First-principles data

Crystal & Space group & System & Theory & Result & measured \\
\hline
PdSnI6 & P-31c & - & r²SCAN+rVV10 & volume 35.4 Å³/atom & - \\
CaMn6P4 & P-6m2 & - & PBE & volume 12.8 Å³/atom & - \\
ScMoO$_2$(OH)$_2$ & Fdd2 & - & r²SCAN+U & volume 9.5 Å³/atom & - \\
NaAlVO$_4$ & C2/m & - & the learned potential PET-OMATPES, at its own relaxed structure and not DFT's & volume, as a learned potential alone relaxes it 9.53 Å³ per atom; formation energy, as a learned potential alone relaxes it -2.680 eV per atom; energy above rivals, as a learned potential alone relaxes it 85 meV per atom & - \\
LaYCu$_2$Ge$_2$H$_2$ & P-3m1 & - & r2SCAN & density 6.62 g/cm³; cohesive energy 4.18 eV/atom; states at Fermi level 0.31 per eV per atom & - \\
LaAuGe & P6$_3$mc & compare: elements & PBE & volume in PBE 24.10 Å³ per atom; formation energy in PBE -0.887 eV per atom & volume = 23.45 Å³/atom (diffraction) \\
ZrTaOs$_2$Ir$_4$ & I4/mmm & - & PBE & net magnetic moment 0.00 μB/atom & - \\
cubic perovskite SrNbO$_3$ & - & - & HSE06 & net magnetic moment 0.00 μB/atom & - \\